DFT results

MgC2 (P42/mnm); vdW-DF3-opt1; V/N 12.6 Å³/atom
AlGa4In2P7 (Imm2), uniaxial [100] strain of +1%; r2SCAN meta-GGA; V/N 21.9 Å³/atom
delafossite AlAgO2 (R-3m); DFT-LDA; V/N 10.6 Å³/atom [measured: AlAgO2 (P63/mmc): volume = 11.09 Å³/atom (diffraction)]
Cd4SSe3 (P-4m2); Stillinger-Weber (force field); V/N 26.9 Å³/atom
Nb2TaMo (Cmm2); optB88-vdW; V/N 17.4 Å³/atom
LiIrO2 (P-3m1); r²SCAN+D3(BJ)-ATM; V/N 10.2 Å³/atom
As2Te5 (Fdd2); HSE06 hybrid DFT (remark: doubtful: it relaxed to a cell whose proportions differ from the given one's by over 8%); V/N 45.2 Å³/atom
TiIrCoGe (I-4m2), -1% uniaxial strain along [001]; DFT (PBEsol); V/N 13.1 Å³/atom
Zr3In (P63/mmc); DFT (PBEsol); V/N 21.6 Å³/atom [measured: Zr3In (Pm-3m): volume = 22.18 Å³/atom (diffraction)]
AlCuNiTi (F-43m), under biaxial strain of -1% in the (001) plane; DFT (PBEsol); V/N 12.7 Å³/atom
Sc4Ba3O9 (R-3m); DFT (PBEsol); V/N 14.1 Å³/atom
BeMgAsH (P3m1); DFT (PBEsol); V/N 12.7 Å³/atom
Ga2Al2B3P7 (Imm2); PBE0; V/N 16.2 Å³/atom
NiIrBa2O6 (Fm-3m); PET-OMat-S (machine-learned potential); V/N 13.6 Å³/atom
PbSn2Si (P3m1), under 3 GPa; r2SCAN meta-GGA; V/N 30.7 Å³/atom
In3AlBa (I4mm); HSE06 hybrid DFT; V/N 28.5 Å³/atom
BiAgO3 (C2/m); r²SCAN-L; V/N 15.5 Å³/atom [measured: BiAgO3 (R-3): volume = 14.81 Å³/atom (diffraction)]
Pb3SeTe2 (Immm), under biaxial strain of -1% in the (001) plane; SevenNet-l3i5 (machine-learned potential); V/N 33.2 Å³/atom
Rb2NaTlI4 (P2/m); HSE06 hybrid DFT; V/N 45.5 Å³/atom
CuRu2W (Fm-3m); DFT (PBEsol); V/N 13.6 Å³/atom
Mg4CdSSe4 (I-4m2); HSE06 hybrid DFT; V/N 26.1 Å³/atom
Hg4Mg2Se5S (Cm); DFT (PBEsol); V/N 27.2 Å³/atom
TiNbCN (P2/m); HISS; V/N 10.1 Å³/atom
HfPd5 (Cmmm); SevenNet-l3i5 (machine-learned potential); V/N 16.0 Å³/atom
AlB7N8 (P3m1), under biaxial strain of +1% in the (0001) plane; PET-OMat-S (machine-learned potential); V/N 6.6 Å³/atom
Hf2La2O5Se2 (I4/mmm); DFT (PBEsol); V/N 18.1 Å³/atom
MoNi2 (Cmcm); MACE-MPA-0 (machine-learned potential); V/N 12.5 Å³/atom
AuIrHf4 (P4/mmm); DFT (PBEsol); V/N 19.1 Å³/atom
InSc3O6 (R-3); TM; V/N 12.5 Å³/atom
Cs2TiCl6 (Fm-3m); DFT (PBEsol); V/N 29.4 Å³/atom [measured: volume = 29.64 Å³/atom (diffraction)]
PdCo3N (Pm-3m); HSE06 hybrid DFT; V/N 11.2 Å³/atom
InAlSb2 (R3m), +0.8% uniaxial strain along [11-20]; r2SCAN meta-GGA; V/N 32.4 Å³/atom